Calculated properties

Formula & Symmetry & Case & Method & Remark & Result & expt. \\
\hline
K$_3$NbO$_8$ & I$\bar{4}$2m, no. 121 & - & DFT-PBEsol & without LO-TO splitting & highest Γ-point phonon frequency 913 cm^-1 & highest zone-centre phonon 840 cm⁻¹ (powder, room-temperature Raman) \\
Nb$_4$W$_2$Co$_7$ & R$\bar{3}$m, no. 166 & - & DFT-PBE & - & heat of formation -0.14 eV atom⁻¹ & - \\
HfZrO$_4$ & Pc, no. 7 & - & MACE-MPA-0 (machine-learned potential) & - & heat of formation -3.61 eV atom⁻¹ & - \\
Fe$_3$Li$_3$Se$_4$ & Cm, no. 8 & ε$_{biax}$ = -4.5% in the (001) plane, all other strains zero & SevenNet-l3i5 (machine-learned potential) & doubtful: it relaxed to a cell whose proportions differ from the given one's by over 8% & strain energy per atom 26.65 meV atom⁻¹; mean in-plane stress σ$_∥$ (positive = tensile) -5.102 GPa & - \\
Sc$_2$AgCuCl$_8$ & P$\bar{4}$, no. 81 & - & DFT-PBE & - & heat of formation -1.51 eV atom⁻¹ & - \\
TaW$_3$S$_4$Se$_4$ & P3m1, no. 156 & - & PBE+D3(BJ) & - & heat of formation -0.80 eV atom⁻¹ & - \\
CrTaC2 & P4/mmm & - & DFT-PBEsol & - & atomic volume 10.0 A^3/atom & - \\
Heusler FeCo$_2$Ge & Fm$\bar{3}$m, no. 225 & - & SevenNet-l3i5 (machine-learned potential) & - & atomic volume 11.8 A^3/atom & - \\
Sr$_2$TiPbO$_6$ & P4/mmm, no. 123 & - & DFT-PBE & - & bulk modulus 133 GPa & - \\
wurtzite AlSb & - & - & GW (G0W0@PBEsol) & - & computed energy gap 1.61 eV & AlSb (phase not stated): band gap 1.6 eV (indirect, approximate absorption edge, optical absorption) \\
Al$_2$GaN$_3$ & Cm, no. 8 & - & DFT-PBE & - & heat of formation -1.13 eV atom⁻¹ & - \\
AgCuAl$_4$ & P4/mmm, no. 123 & - & DFT-PBE & - & near-Fermi-level density of states (DOS, window half-width ≈ 0.2 eV) 0.331 states/eV per atom & - \\
simple cubic Si & - & (111)-plane biaxial strain: +1% & DFT-PBEsol & - & unit-cell parameter a 2.520 Å; density 2.914 g/cm3; ⟨d$_{NN}$⟩ 2.520 Å; minimum first-shell coordination distance d$_{min}$ of Si 2.520 Å; d$_{max}$ from Si to its first coordination shell 2.520 Å; perpendicular strain ε$_⊥$ along the (111) normal -1.379 % & unstrained Si (α): density 2.33 g/cm³ (298 K) \\
VNbN & P3m1 & - & MACE-MPA-0 (machine-learned potential) & - & frequency of the lowest Γ-point optical mode (negative values denote imaginary frequencies) 132.1 cm^-1 & - \\
Co$_2$P & Pnma, no. 62 & uniaxially strained by -0.75% along [001] & DFT-PBEsol & - & d$_{max}$ from P to its first coordination shell 2.500 Å; average transverse strain 0.308 % & - \\
dhcp Al & P6$_3$/mmc, no. 194 & initial space group P63/mmc & LAK & - & near-Fermi-level density of states (DOS, window half-width ≈ 0.2 eV) 0.352 states/eV per atom; average Fermi velocity 14.00 10⁵ m/s; E − E$_{fcc}$ 17.87 meV atom⁻¹ & - \\
SnSiO$_4$ & C2, no. 5 & - & DFT-PBE & - & minimum first-shell coordination distance d$_{min}$ of Si 1.626 Å; d$_{max}$ from Si to its first coordination shell 1.633 Å & - \\
HfZrGe$_2$O$_8$ & I$\bar{4}$, no. 82 & - & SevenNet-0 (machine-learned potential) & - & stiffness matrix element C44 66.28 GPa; isotropic Poisson ratio (VRH) 0.331; longitudinal sound speed in the polycrystalline material 6.689 km/s; polycrystalline transverse sound velocity 3.365 km/s; Debye temperature from elastic constants 510.1 K & - \\
anti-Ruddlesden–Popper Ca$_4$As$_2$O & - & uniaxially strained by +1% along [001] & PBE+D3 & - & electron effective mass 0.26 mₑ & - \\
Ag$_2$HgSnSe$_4$ & I$\bar{4}$2m, no. 121 & - & MACE-MPA-0 (machine-learned potential) & - & heat of formation -0.26 eV atom⁻¹ & - \\
MgH$_4$ZnO$_4$ & P2/m, no. 10 & - & PBE+D3(BJ) & - & unit-cell parameter a 4.571 Å; lattice constant b 3.183 Å; c lattice constant 5.508 Å; density 3.268 g/cm3; ⟨d$_{NN}$⟩ 1.200 Å; lattice parameter β (conventional cell) 90.07 degrees & - \\
MgSiAs$_2$ & R$\bar{3}$m, no. 166 & - & DFT-PBE & without LO-TO splitting & highest Γ-point phonon frequency 261 cm^-1 & - \\
SiSe2 & P6222 & - & HSE06@PBE & - & computed energy gap 1.85 eV & SiSe2 (phase not stated): band gap 2.4 eV \\
Fe7Co5Ni2 & P2/m & +2% biaxial strain in the (001) plane & WC & - & magnetic moment per atom 2.05 μ_B/atom & - \\
NbW$_2$MoS$_5$Te$_3$ & Pm, no. 6 & (001)-plane biaxial strain: -1% & r²SCAN+D3(BJ) & - & d$_{max}$ from Nb to its first coordination shell 2.400 Å; perpendicular strain ε$_⊥$ along the (001) normal 0.596 % & - \\
Cs & P6$_3$/mmc, no. 194 & - & DFT (r2SCAN) & - & atomic volume 123.8 A^3/atom & Cs (Im-3m): volume 110.45 Å³/atom (5 K, diffraction) \\
InGaN2 & P3m1 & at 9 GPa & PBEsol+D3 & - & computed energy gap 0.52 eV & In0.5Ga0.5N (alloy, wurtzite, P63mc): band gap 1.75 eV (film, 295 K, optical absorption) \\
LiZn$_2$O$_3$ & C2/c, no. 15 & uniaxially strained by -1.6% along [010] & PET-OMAD-S (machine-learned potential) & - & atomic volume 9.0 A^3/atom & - \\
LaYTe$_6$ & Amm2, no. 38 & (001)-plane biaxial strain: +0.8% & PBE+D3(BJ) & - & d$_{max}$ from La to its first coordination shell 3.373 Å; perpendicular strain ε$_⊥$ along the (001) normal -0.490 % & - \\
BaS$_2$ & C2/c, no. 15 & - & revPBE+D3(BJ) & - & computed energy gap 1.56 eV & BaS2 (C2/c): band gap 2.72 eV (nanostructure, diffuse reflectance) \\
zinc-blende GaAs & F$\bar{4}$3m, no. 216 & uniaxially strained by -2% along [001] & GFN1-xTB (tight binding) & - & atomic volume 23.9 A^3/atom & unstrained GaAs (F-43m): volume 22.59 Å³/atom (diffraction) \\
Sr$_2$In$_2$AlPb & P3m1, no. 156 & - & DFT-PBE & - & heat of formation -0.35 eV atom⁻¹ & - \\